Computed values

r2SCAN gives TaLuSrRaO6 in R3, rhombohedral a mean atomic volume of 14.6 Å³ per atom.
HSE06 gives AuRbI4 in P2_1/c, monoclinic a mean atomic volume of 45.3 Å³ per atom.
r2SCAN+rVV10 gives KBaBiCl6 in Pc a mean atomic volume of 30.0 Å³ per atom.
r2SCAN+U predicts that FeLiCs2F6 in Fm-3m, cubic has a mean atomic volume of 15.7 Å³ per atom.
PBE predicts that TbMgIn in P-62m has a mean atomic volume of 25.8 Å³ per atom.
r2SCAN gives SnYLi in Pnma, orthorhombic a mean atomic volume of 23.2 Å³ per atom.
r2SCAN predicts that V2Hf2C3 in C2/m, monoclinic has a mean atomic volume of 12.1 Å³ per atom.
r2SCAN+rVV10 predicts that PaPS in I4/mmm, tetragonal has a mean atomic volume of 19.2 Å³ per atom.
PBE predicts that MoCrLa2O6 in I4/m, tetragonal has a mean atomic volume of 12.5 Å³ per atom.
r2SCAN+rVV10 gives AuRbBr3 in C2/m, monoclinic a mean atomic volume of 32.5 Å³ per atom. In the lab, it shows a volume of 33.93 Å³/atom (diffraction).
PBE gives Sr5Si3 in I4/mcm, tetragonal a mean atomic volume of 32.3 Å³ per atom. As measured, Sr5Si3 (I4/mcm) has a volume of 32.17 Å³/atom (298 K, diffraction).
r2SCAN+U gives FeAgLi2O4 in I-4m2, tetragonal a mean atomic volume of 9.6 Å³ per atom.
r2SCAN gives InTbS3 in Cmcm, orthorhombic a mean atomic volume of 21.4 Å³ per atom.
r2SCAN gives Mg2Ru3TaO12 in I41md a mean atomic volume of 10.9 Å³ per atom.
PBE predicts that GaK3F6 in Fm-3m, cubic has a mean atomic volume of 17.4 Å³ per atom. Experimentally, it has a volume of 16.26 Å³/atom (diffraction).
r2SCAN gives La2O3 in Pnma, orthorhombic a mean atomic volume of 15.9 Å³ per atom. In experiments on La2O3 (Ia-3), the volume is 18.62 Å³/atom (diffraction).
r2SCAN gives UYAs2 in R-3m, rhombohedral a mean atomic volume of 25.1 Å³ per atom.
r2SCANh gives BCN in Cmc2_1, orthorhombic a mean atomic volume of 9.3 Å³ per atom.
HSE06 gives ZnCN2 in R-3m, rhombohedral a mean atomic volume of 10.8 Å³ per atom. In experiments on ZnCN2 (I-42d), the volume is 13.16 Å³/atom (293 K, diffraction).
r2SCAN gives SnZnCs2 in Cmcm, orthorhombic a mean atomic volume of 44.1 Å³ per atom.
r2SCAN predicts that CuCoMn2Se4 in I-4 has a mean atomic volume of 22.4 Å³ per atom.
PBE predicts that AlPtY in Pnma, orthorhombic has a mean atomic volume of 19.9 Å³ per atom.
r2SCAN+rVV10 predicts that BaCs2Ge4 in P-4m2, tetragonal has a mean atomic volume of 36.4 Å³ per atom.
r2SCAN+rVV10 predicts that BaN2 in I4/mmm has a mean atomic volume of 18.1 Å³ per atom. Experimentally, BaN2 (C2/c) has a volume of 18.39 Å³/atom (295 K, diffraction).
HSE06 predicts that KRuO3 in R-3 has a mean atomic volume of 14.5 Å³ per atom.
r2SCAN gives LiMn6Ge4Sb2 in P6/mmm a mean atomic volume of 16.4 Å³ per atom.
PBE gives Cr2BaF7 in Imma, orthorhombic a mean atomic volume of 16.7 Å³ per atom.
r2SCAN predicts that RuAgRb2Br6 in P-3m1, trigonal has a mean atomic volume of 32.8 Å³ per atom.
PBE gives NbEuBa2O6 in Fm-3m, cubic a mean atomic volume of 15.8 Å³ per atom.
PBE gives half-Heusler NiDySb a mean atomic volume of 21.4 Å³ per atom. Experimentally, NiDySb (F-43m) has a volume of 20.92 Å³/atom (diffraction).
PBE predicts that Co4Cu3O12 in Im-3, cubic (non-spin-polarized) has a mean atomic volume of 9.3 Å³ per atom.
HSE06 gives Ba2Mg(BO3)2 in R-3m a mean atomic volume of 12.5 Å³ per atom. Measurements on it find a volume of 12.38 Å³/atom (diffraction).